{"formula": "ZrOsSb", "sg": "F-43m", "xc": "PET-OMAD, Reuss's bound at 300 K (on a structure that the potential relaxed and DFT didn't)", "bulk modulus in the Reuss approximation at 300 K computed with a machine-learned force field [GPa]": 138}
{"formula": "Pb₃CuZr₅", "sg": "P6₃/mcm", "xc": "a learned potential, Reuss's bound at 300 K, on a structure that the potential relaxed and DFT didn't", "bulk modulus in the Reuss approximation at 300 K computed with a machine-learned force field [GPa]": 111.5}
{"formula": "Rh4IrGe3", "sg": "Pbam", "xc": "a learned potential, Reuss's bound at 300 K, on a structure that the potential relaxed and DFT didn't", "bulk modulus in the Reuss approximation at 300 K computed with a machine-learned force field [GPa]": 199.4}
{"formula": "ZnAl2S4", "sg": "I-42m", "xc": "PET-OMAD, Reuss's bound at 300 K (on a structure that the potential relaxed and DFT didn't)", "bulk modulus in the Reuss approximation at 300 K computed with a machine-learned force field [GPa]": 48}
{"formula": "layered LiVO2", "sg": "R-3m", "xc": "a learned potential, Reuss's bound at 300 K, on a structure that the potential relaxed and DFT didn't", "bulk modulus in the Reuss approximation at 300 K computed with a machine-learned force field [GPa]": 118.4}
{"formula": "AlTcSi", "sg": "P4/nmm", "xc": "PET-OMAD, Reuss's bound at 300 K (on a structure that the potential relaxed and DFT didn't)", "bulk modulus in the Reuss approximation at 300 K computed with a machine-learned force field [GPa]": 174}
{"formula": "Zn₁₄Ni₃Lu₂", "sg": "R-3m", "xc": "a learned potential, Reuss's bound at 300 K, on a structure that the potential relaxed and DFT didn't", "bulk modulus in the Reuss approximation at 300 K computed with a machine-learned force field [GPa]": 95.9}
{"formula": "Bi₃Zr₅As", "sg": "P6₃/mcm", "xc": "a learned potential, Reuss's bound at 300 K, on a structure that the potential relaxed and DFT didn't", "bulk modulus in the Reuss approximation at 300 K computed with a machine-learned force field [GPa]": 101.8}
{"formula": "Ba₂Tl₂O₃", "sg": "I2₁3", "xc": "a learned potential, Reuss's bound at 300 K, on a structure that the potential relaxed and DFT didn't", "bulk modulus in the Reuss approximation at 300 K computed with a machine-learned force field [GPa]": 53.2}
{"formula": "VLuC₂", "sg": "P6₃/mmc", "xc": "a learned potential, Reuss's bound at 300 K, on a structure that the potential relaxed and DFT didn't", "bulk modulus in the Reuss approximation at 300 K computed with a machine-learned force field [GPa]": 197.8}
{"formula": "Au₁₇Ba₂", "sg": "R-3m", "xc": "a learned potential, Reuss's bound at 300 K, on a structure that the potential relaxed and DFT didn't", "bulk modulus in the Reuss approximation at 300 K computed with a machine-learned force field [GPa]": 118.3}
{"formula": "CoLi₂O₃", "sg": "Fddd", "xc": "a learned potential, Reuss's bound at 300 K, on a structure that the potential relaxed and DFT didn't", "bulk modulus in the Reuss approximation at 300 K computed with a machine-learned force field [GPa]": 120.5}
{"formula": "D022 TiAl3", "sg": "I4/mmm", "measured": "bulk modulus 97 GPa (ultrasonic pulse echo)", "xc": "a learned potential, Reuss's bound at 300 K, on a structure that the potential relaxed and DFT didn't", "bulk modulus in the Reuss approximation at 300 K computed with a machine-learned force field [GPa]": 103.8}
{"formula": "CdAg", "sg": "Pnma", "xc": "PET-OMat, Reuss's bound at 300 K (on a structure that the potential relaxed and DFT didn't)", "bulk modulus in the Reuss approximation at 300 K computed with a machine-learned force field [GPa]": 66}
{"formula": "VNiP", "sg": "Pnma", "xc": "a learned potential, Reuss's bound at 300 K, on a structure that the potential relaxed and DFT didn't", "bulk modulus in the Reuss approximation at 300 K computed with a machine-learned force field [GPa]": 204.5}
{"formula": "NaLiTe", "sg": "P4/nmm", "xc": "a learned potential, Reuss's bound at 300 K, on a structure that the potential relaxed and DFT didn't", "bulk modulus in the Reuss approximation at 300 K computed with a machine-learned force field [GPa]": 24.6}
{"formula": "HfZr5", "sg": "P-62m", "xc": "a learned potential, Reuss's bound at 300 K, on a structure that the potential relaxed and DFT didn't", "bulk modulus in the Reuss approximation at 300 K computed with a machine-learned force field [GPa]": 98.6}
{"formula": "NiLuAs", "sg": "P-62m", "xc": "a learned potential, Reuss's bound at 300 K, on a structure that the potential relaxed and DFT didn't", "bulk modulus in the Reuss approximation at 300 K computed with a machine-learned force field [GPa]": 118.3}
{"formula": "Ga₈Pd₂Ru₆La", "sg": "I4/mmm", "xc": "a learned potential, Reuss's bound at 300 K, on a structure that the potential relaxed and DFT didn't", "bulk modulus in the Reuss approximation at 300 K computed with a machine-learned force field [GPa]": 160.6}
{"formula": "CaAgGe", "sg": "P-62m", "xc": "PET-OMAD, Reuss's bound at 300 K (on a structure that the potential relaxed and DFT didn't)", "bulk modulus in the Reuss approximation at 300 K computed with a machine-learned force field [GPa]": 55}
{"formula": "Zn₁₂Mg", "sg": "I4/mmm", "xc": "a learned potential, Reuss's bound at 300 K, on a structure that the potential relaxed and DFT didn't", "bulk modulus in the Reuss approximation at 300 K computed with a machine-learned force field [GPa]": 63.7}
{"formula": "PbTmSr", "sg": "I4/mmm", "xc": "PET-OMat, Reuss's bound at 300 K (on a structure that the potential relaxed and DFT didn't)", "bulk modulus in the Reuss approximation at 300 K computed with a machine-learned force field [GPa]": 31}
{"formula": "Tb3Pd4In", "sg": "Im-3m", "xc": "a learned potential, Reuss's bound at 300 K, on a structure that the potential relaxed and DFT didn't", "bulk modulus in the Reuss approximation at 300 K computed with a machine-learned force field [GPa]": 96}
{"formula": "BeNiLu₂B₈", "sg": "Amm2", "xc": "PET-OMat, Reuss's bound at 300 K, on a structure that the potential relaxed and DFT didn't", "bulk modulus in the Reuss approximation at 300 K computed with a machine-learned force field [GPa]": 181.4}